Task: estimate the PET-OMAD-S (machine-learned potential) result for Pb4SbAsBr2 (I-4m2).
Answer: average volume per atom 31 Å³/atom

Q: What does PET-OMat-S (machine-learned potential) give for Ru9Ir (P-6m2)?
A: The min. optical phonon freq. at Γ (imag. as negative) is 51.81 cm⁻¹.

Task: estimate the MACE-MPA-0 (machine-learned potential) result for MgCdZn2O4 (I-42m).
Answer: heat of formation -1.7 eV atom⁻¹

Q: What does PET-OMat-S (machine-learned potential) give for lanthanum yttrium oxide (Imma) (biaxially strained by +1% in the (100) plane)?
A: The elastic strain energy is 2.480 meV per atom and the half-trace of the in-plane stress tensor (compression negative) is 2.497 GPa.

Q: What does PBEsol+SOC give for HfNb2Cu (P4/mmm)?
A: The electronic density of states near the Fermi level (within about 0.2 eV) is 0.902 states/eV per atom.

Q: What does DFT (PBEsol) give for LaRuFeSi2 (I-4m2)?
A: The heat of formation is -0.8 eV atom⁻¹.

Q: What does DFT (LDA) give for InTlH6 (Fm-3m) (remark: doubtful: it includes the strain energy of another functional's geometry)?
A: The heat of formation is 0.3 eV atom⁻¹.

Task: estimate the HSE06+D3 result for N (C2221) (at 0.5 GPa).
Answer: calculated band gap E_g 9.4 eV
Measurements on N2 (Pa-3) find an optical gap of 8.5 eV (film, 6 K, VUV absorption).

Q: What does DFT (r2SCAN) give for Cd2ZnSe2Te (I-4m2)?
A: The C33 is 65.85 GPa, the C44 is 21.54 GPa, the VRH Poisson's ratio is 0.349, the aggregate compressional wave velocity V_P is 3.643 km/s, the transverse sound velocity v_t of the polycrystalline aggregate is 1.752 km/s and the θ_D from the mean sound velocity is 192.1 K.

Q: What does AM05 give for UCo2Ni2In (Imm2)?
A: The electronic density of states near the Fermi level (within about 0.2 eV) is 0.853 states/eV per atom.

Q: What does optB88-vdW give for WAlO4 (Cmmm) (biaxially strained by +1.5% in the (001) plane, cell otherwise fixed)?
A: The electronic density of states near the Fermi level (within about 0.2 eV) is 0.210 states/eV per atom.

Task: estimate the GFN1-xTB (tight binding) result for Nb2Mo3Se10 (Cm) (remark: doubtful: it relaxed to a cell whose proportions differ from the given one's by over 8%).
Answer: average volume per atom 19 Å³/atom

Task: estimate the rVV10 result for MnGeTe4 (C2/m).
Answer: heat of formation -0.1 eV atom⁻¹

Q: What does DFT (r2SCAN) give for LaAg2O4 (I41/a) (+1.5% biaxial strain in the (001) plane, other dimensions held)?
A: The elastic strain energy is 4.476 meV per atom and the half-trace of the in-plane stress tensor (compression negative) is 3.749 GPa.

Q: What does vdW-DF3-opt2 give for SrAuAs (P63/mmc)?
A: The bulk modulus B_0 is 61 GPa.

Q: What does DFT (r2SCAN) give for CaAuIn (Pnma) (under 2 GPa pressure)?
A: The a-axis lattice constant is 7.292 Å, the lattice parameter b is 4.586 Å, the c is 8.351 Å, the mass density is 8.369 g/cm³, the average nearest-neighbour interatomic distance is 2.880 Å and the d_min(In–first shell) is 2.769 Å.
In the lab, CaAuIn (Pnma) shows a = 7.382, b = 4.594, c = 8.394 Å (diffraction, on the paper's own axes).

Q: What does DFT (LDA) give for TaMnNi5Rh (Pmmm) (+1.6% [010] uniaxial strain)?
A: The net magnetic moment μ is 0.5 μ_B/atom.

Task: estimate the TASK result for YTeF (P63/mmc).
Answer: hole conductivity effective mass (directional harmonic mean) 0.358 m_e

Task: estimate the DFT (PBEsol) result for In3Ga4AlAs8 (Pm) (biaxially strained by +2% in the (010) plane).
Answer: elastic strain energy 7.591 meV per atom and half-trace of the in-plane stress tensor (compression negative) 2.481 GPa

Q: What does DFT (r2SCAN) give for Cd6S2Se3Te (Cm) (+0.8% biaxial strain in the (001) plane)?
A: The elastic strain energy is 0.674 meV per atom and the half-trace of the in-plane stress tensor (compression negative) is 0.468 GPa.

Task: estimate the WC result for MnSn4 (Fmmm) (remark: doubtful: it includes the strain energy of another functional's geometry).
Answer: heat of formation 0.0 eV atom⁻¹

Task: estimate the PET-OMat-S+D3(BJ) (machine-learned potential) result for C8H10N2O3 (Cc) (under 8 GPa pressure).
Answer: average volume per atom 7 Å³/atom
In experiments on C8H10N2O3 (Cc) at ambient pressure, the volume is 10.17 Å³/atom (223 K, diffraction).

Task: estimate the hybrid DFT (HSE06) result for In2GaB2N5 (R3m).
Answer: calculated direct band gap 1.584 eV

Q: What does OFR2 give for CsK2Au3Sb2 (R-3m) (remark: doubtful)?
A: The m_e* is 0.29 m_e.

Q: What does DFT (LDA) give for PdSiS4 (P2/m)?
A: The calculated band gap E_g is 0.0 eV.

Q: What does DFT (PBEsol) give for ScGaAl2P4 (C2/m)?
A: The average volume per atom is 17 Å³/atom.

Q: What does DFT (PBEsol) give for Nb2Co3Al (P4/mmm)?
A: The average volume per atom is 13 Å³/atom.

Task: estimate the DFT (LDA) result for TiPd2NiGe2 (P-4m2).
Answer: electronic density of states near the Fermi level (within about 0.2 eV) 1.109 states/eV per atom

Q: What does RS-DDH give for Cd2SeTe (P3m1) (+1.5% [0001]/[11-20] shear strain)?
A: The calculated band gap E_g is 1.1 eV.

Task: estimate the hybrid DFT (HSE06) result for strontium metasilicate (Pm-3m) (biaxially strained by -1.5% in the (001) plane).
Answer: calculated direct band gap 5.683 eV, elastic strain energy 5.527 meV per atom and half-trace of the in-plane stress tensor (compression negative) -5.922 GPa

Task: estimate the PBEsol+SOC result for IrCuS4 (Cmmm).
Answer: electronic density of states near the Fermi level (within about 0.2 eV) 0.911 states/eV per atom

Q: What does DFT (PBEsol) give for quicklime (biaxially strained by -3.6% in the (110) plane)?
A: The average volume per atom is 13 Å³/atom.
In the lab, unstrained CaO (Fm-3m) shows a volume of 13.91 Å³/atom (diffraction).